Computed values

When tetragonal Co$_2$NiCu$_2$Al$_5$ in No. 99 (+1.5% biaxial strain in (001), no Poisson relaxation) is calculated with DFT-PBEsol, the average DOS within approximately ±0.2 eV of the Fermi level is 0.368 states/eV per atom, the spin polarization near E$_F$ is 11.09 %, the largest single-site spin moment (m$_{max}$) is 0.471 μ_B and the mean in-plane normal stress in the tension-positive convention is 4.990 GPa.

When WZ GaAs is calculated with DFT-PBE, the unit-cell edge length a is 4.067 Å, the lattice constant c is 6.699 Å, the density is 5.007 g/cm^3, the mean nearest-neighbour distance is 2.495 Å and the minimum distance from Ga to any other atom is 2.495 Å. As measured, GaAs (P63mc) has a = 3.989, c = 6.564 Å (powder). As measured, GaAs (F-43m) has a density of 5.32 g/cm³ (semi-insulating).

We ran PBE+D3(BJ) on Ni3TeP3Cl3 in R3 (+1.6% uniaxial strain along [0001], other dimensions held) and found that its average DOS within approximately ±0.2 eV of the Fermi level is 0.647 states/eV per atom, its strain-induced change in total energy is 0.489 meV atom⁻¹ and its longitudinal stress in uniaxial tension (+) or compression (−) is 0.651 GPa.

When tetragonal ordered Sc$_{0.6}$Al$_{0.4}$N in No. 139 is calculated with DFT-PBE, the elastic stiffness constant C$_{44}$ is 181.7 GPa.

When K2AgAlCl6 in Fm-3m (+1.6% biaxial strain in the (001) plane) is calculated with DFT-PBEsol, the directional harmonic mean hole mass ⟨1/m$_h$*⟩⁻¹ is 0.995 m0.

When trigonal ordered Sn$_{0.125}$Si$_{0.875}$C in No. 156 is calculated with PBEsol+D3(BJ) (remark: doubtful: it includes the strain energy of another functional's geometry), the formation energy is -0.1 eV atom⁻¹.

When tetragonal Pt$_2$AlCu$_9$ in No. 123 is calculated with PW91, the atomic volume is 13 Å³ per atom.

When trigonal ordered In$_{0.5}$Ga$_{0.5}$N in No. 156 (ε$_{biax}$ = +2% in the (0001) plane) is calculated with PET-OMat-S (machine-learned potential), the atomic volume is 14 Å³ per atom.

When rhombohedral GaScO$_3$ in No. 161 is calculated with HSEsol, the calculated minimum direct band gap is 5.618 eV.

When orthorhombic In$_2$Ga$_2$AlN$_5$ in No. 20 (+0.5% [010] uniaxial strain) is calculated with HSE06@PBE, the calculated band gap E$_g$ is 1.6 eV.

When trigonal Sn$_3$C in No. 156 is calculated with vdW-DF-C09, the atomic volume is 24 Å³ per atom.

When monoclinic SnMgSi$_2$O$_6$ in No. 15 is calculated with DFT-PBEsol, the calculated band gap E$_g$ is 3.1 eV.

When monoclinic Co$_2$Pd$_2$GeSi$_3$ in No. 6 is calculated with PET-OMat-S (machine-learned potential), the polycrystalline shear modulus in the Voigt-Reuss-Hill approximation is 72.15 GPa, the VRH-averaged elastic modulus E is 188.1 GPa, the isotropic Poisson ratio (VRH) is 0.303, the polycrystalline longitudinal elastic wave velocity v$_l$ is 5.877 km/s, the transverse wave speed c$_T$ in a polycrystalline solid is 3.123 km/s and the Debye temperature derived from elastic moduli is 434.4 K.

We ran PET-OMAD-S (machine-learned potential) on trigonal Ti$_2$HfCN$_2$ in No. 156 (ε$_{biax}$ = -3% in the (11$\bar{2}$0) plane) and found that its strain-induced change in total energy is 31.89 meV atom⁻¹ and its mean in-plane normal stress in the tension-positive convention is -17.58 GPa.

We ran DFT-PBEsol on tetragonal PbHfO$_3$ in No. 87 (in the unit cell of PbTiO$_3$) and found that its mean nearest-neighbour distance is 2.009 Å and its mean distance d$_{avg}$ of the 4 nearest atoms from the Hf site is 1.969 Å.

When La2CrMnS6 in Fm-3m is calculated with DFT (LDA), the average DOS within approximately ±0.2 eV of the Fermi level is 0.330 states/eV per atom, the spin polarization near E$_F$ is 62.55 % and the largest single-site spin moment (m$_{max}$) is 3.463 μ_B.

When orthorhombic TaNbCN in No. 25 is calculated with DFT-PBEsol (remark: doubtful: it includes the strain energy of another functional's geometry), the formation energy is -1.0 eV atom⁻¹.

When cubic NbAl$_{12}$ in No. 204 is calculated with MACE-MPA-0 (machine-learned potential) (remark: without LO-TO splitting), the maximum zone-center phonon frequency (no LO-TO splitting) is 308 cm⁻¹.

When tetragonal ordered InP$_{0.25}$Sb$_{0.75}$ in No. 115 is calculated with WC, the atomic volume is 33 Å³ per atom.

When Sr2HfTiO6 in Amm2 is calculated with MACE-MPA-0 (machine-learned potential), the lowest zone-centre optic mode frequency (negative when imaginary) is 69.45 cm⁻¹.

When Cu2InGaS4 in I-4 is calculated with r²SCAN+rVV10, the calculated minimum direct band gap is 0.761 eV.

When monoclinic HfTiV$_2$O$_8$ in No. 3 (pressurized to 3 GPa) is calculated with DFT-r2SCAN, the average DOS within approximately ±0.4 eV of the Fermi level is 0.262 states/eV per atom, the spin polarization near E$_F$ is 99.92 % and the largest single-site spin moment (m$_{max}$) is 1.085 μ_B.

We ran HSE06@PBE on monoclinic Mg$_2$ZnO$_3$ in No. 12 and found that its calculated minimum direct band gap is 5.010 eV.

When cubic Au$_3$Mg in No. 221 is calculated with DFT-PBEsol, the formation energy is -0.4 eV atom⁻¹.

When NbCoAl2 in P4/mmm (spins alternating (110) planes) is calculated with DFT-PBEsol, the net spin moment is 0.0 Bohr magnetons per atom.

When hexagonal In$_2$SbBr in No. 187 (pressurized to 1.5 GPa) is calculated with PBE+D3, the calculated band gap E$_g$ is 0.0 eV.

We ran Stillinger-Weber (force field) on tetragonal ordered HgS$_{0.6}$Se$_{0.4}$ in No. 119 (remark: without LO-TO splitting) and found that its maximum zone-center phonon frequency (no LO-TO splitting) is 344 cm⁻¹.

We ran DFT-PBEsol on orthorhombic Co$_3$Ni$_3$Cu$_2$ in No. 25 (+2% biaxial strain in (100), no Poisson relaxation) (remark: doubtful) and found that its strain-induced change in total energy is 12.26 meV atom⁻¹.

We ran DFT-r2SCAN on trigonal ScTaP$_2$ in No. 164 (ε$_{biax}$ = +3% in the (0001) plane) and found that its average DOS within approximately ±0.2 eV of the Fermi level is 0.321 states/eV per atom.

When orthorhombic Li$_2$AgSb in No. 63 (ε$_{biax}$ = +2.4% in the (001) plane) is calculated with DFT-PBE, the lowest zone-centre optic mode frequency (negative when imaginary) is 18.13 cm⁻¹.

When orthorhombic Hf$_2$ZrCrN$_4$ in No. 25 is calculated with DFT-HSE06, the net spin moment is 0.4 Bohr magnetons per atom.

When rhombohedral perovskite LaGaO$_3$ (ε$_{biax}$ = -0.75% in the (0001) plane) is calculated with PET-OMAD-S (machine-learned potential), the lowest zone-centre optic mode frequency (negative when imaginary) is 102.4 cm⁻¹.